Calculated properties

With PBEsol, we obtain for In2S2Se [No. 109] a G_H of 10.60 GPa, an aggregate Young's modulus Y (VRH) of 26.49 GPa, an elastic modulus C11 of 39.11 GPa, an elastic modulus C12 of 6.97 GPa and an elastic modulus C13 of 8.50 GPa. Calculations on TiMoNiAl [No. 216] with HSE06 yield a mean atomic volume of 14 Å3/atom. Calculations on LaY3 [No. 187] (at the lattice parameters of LaSc3) with HSEsol yield a computed band-gap energy of 0.0 eV. With r2SCAN, we obtain for Li6SbAs [No. 123] (SL with (m, n) = (1, 1)) an average electron effective mass of 0.37 m₀. With MN12-SX, we obtain for Sr4Sb2O [I4mm] (+1% uniaxial strain along [001]) a computed band-gap energy of 1.7 eV. With PBEsol, we obtain for K3TaS4 [P-43m] a computed minimum direct band gap of 3.303 eV. Calculations on Ti4PdInC2 [No. 187] (at the lattice parameters of Ti4CuInC2) with SCAN yield a density of electronic states g(E) within roughly 0.2 eV on either side of the Fermi level of 0.657 states/eV per atom. With PET-MAD-S 1.6 (machine-learned potential), we obtain for TiTaSi2 [No. 10] a lowest q = 0 optical phonon frequency ν_opt (minus sign if imaginary) of -177.9 cm^-1. Calculations on CaCu4P2 [R-3m] (on the lattice of CaCu4As2) with optB88-vdW yield a density of electronic states g(E) within roughly 0.2 eV on either side of the Fermi level of 0.167 states/eV per atom. With optB88-vdW, we obtain for ScRuCo2C [No. 123] a density of electronic states g(E) within roughly 0.2 eV on either side of the Fermi level of 0.430 states/eV per atom, a spin polarization P close to the Fermi level of -46.12 % and a maximum local spin moment of 0.532 μ_B. With PBEsol, we obtain for RbInI2 [No. 15] a mean high-frequency relative permittivity of 4.848 and a polarization-averaged long-wavelength refractive index of 2.202. Calculations on CrCoSe2 [No. 162] with PBEsol (remark: doubtful) yield a lowest q = 0 optical phonon frequency ν_opt (minus sign if imaginary) of 53.18 cm^-1. With r2SCAN, we obtain for Ba2CuO2F2 [No. 139] (+3.6% shear, axes [110] and [001]) a ⟨d_NN⟩ of 2.382 Å, a min. F–1NN distance of 2.709 Å and a longest F–neighbour distance in the first coordination sphere of 2.927 Å. With HSE06+D3, we obtain for HgGaSeI [No. 156] an a-axis lattice constant of 3.934 Å, a c of 8.998 Å, a density ρ of 6.558 g cm⁻³, a ⟨d_NN⟩ of 2.617 Å and an average bond length from Se to its 3 closest atoms of 2.512 Å. With PET-MAD-S 1.6 (machine-learned potential), we obtain for GeS2 [No. 4] a ΔE_f of -0.3 eV/atom. Experimentally, GeS2 (phase not stated) has a formation enthalpy of -125.4 kJ/mol, or -0.4332 eV/atom (298 K). With DD-r²SCANH, we obtain for CdZn3Se4 [No. 115] (+0.75% biaxial strain parallel to (110)) a computed minimum direct band gap of 2.302 eV. Experimentally, CdZn3Se4 (alloy, F-43m) has a band gap of 2.46 eV (film, 15 K, photoluminescence). Calculations on K4H3F [No. 139] (pressure: 3 GPa) with HSE06+BSE yield a lowest direct exciton binding energy of 0.932 eV, a lowest bright exciton energy of 3.891 eV and an index of refraction n at a wavelength of 589 nm accounting for electron-hole attraction of 1.848. With HSE06, we obtain for Mg2SnPbS2Se2 [Cm] a computed band-gap energy of 1.5 eV. Calculations on Cr7Ir [No. 139] with LDA (remark: doubtful: the run may have ended in a false, metastable or unconverged electronic or spin state) yield a density of electronic states g(E) within roughly 0.2 eV on either side of the Fermi level of 1.418 states/eV per atom and a maximum local spin moment of 0.001 μ_B. With evGW0@r²SCAN, we obtain for BiTeBr [No. 11] a computed band-gap energy of 2.1 eV. As measured, BiTeBr (CdI2 type, P3m1) has a band gap of 0.6 eV (approximate value). With HISS+SOC, we obtain for TiSe2Cl2 [No. 2] a computed band-gap energy of 2.2 eV. With HSE06, we obtain for Hf2WTiSi4 [No. 25] a density of electronic states g(E) within roughly 0.2 eV on either side of the Fermi level of 0.395 states/eV per atom. Calculations on GaAl2N3 [No. 156] (+2% biaxial strain parallel to (0001)) with r2SCAN yield an E_strained − E_unstrained of 12.63 meV per atom and a mean in-plane stress σ_∥ (positive = tensile) of 9.348 GPa. Calculations on AlZr4InC2 [No. 187] with r²SCAN+rVV10 yield a density of electronic states g(E) within roughly 0.2 eV on either side of the Fermi level of 0.288 states/eV per atom. With WC, we obtain for BaAgSn [P-6m2] an avg. Fermi velocity v_F of 5.526 10⁵ m/s. With PBEsol, we obtain for B2PSb [No. 160] (+3% biaxial strain parallel to (11-20)) an E_strained − E_unstrained of 25.03 meV per atom and a mean in-plane stress σ_∥ (positive = tensile) of 8.766 GPa. With evGW@r²SCAN, we obtain for Rb2TeBr6 [No. 87] a computed band-gap energy of 4.1 eV. As measured, Rb2TeBr6 (Fm-3m) has an optical gap of 2.07 eV (powder, UV-visible absorption edge). Calculations on Cs2NaLiSe2 [No. 115] with TM yield a computed band-gap energy of 2.4 eV. Calculations on Sr2CaRuO6 [No. 87] with rev-vdW-DF2 yield a density of electronic states g(E) within roughly 0.2 eV on either side of the Fermi level of 0.430 states/eV per atom, a spin polarization P close to the Fermi level of 84.01 % and a maximum local spin moment of 1.262 μ_B. With r2SCAN, we obtain for Ta2W3Ti2 [No. 166] a ΔE_f of 0.0 eV/atom. Calculations on ZrVGe [I4/mmm] with HISS yield a computed band-gap energy of 0.0 eV. Calculations on CdSnS2 [No. 123] (at the lattice parameters of CdPbS2) with HSEsol yield a computed band-gap energy of 0.0 eV.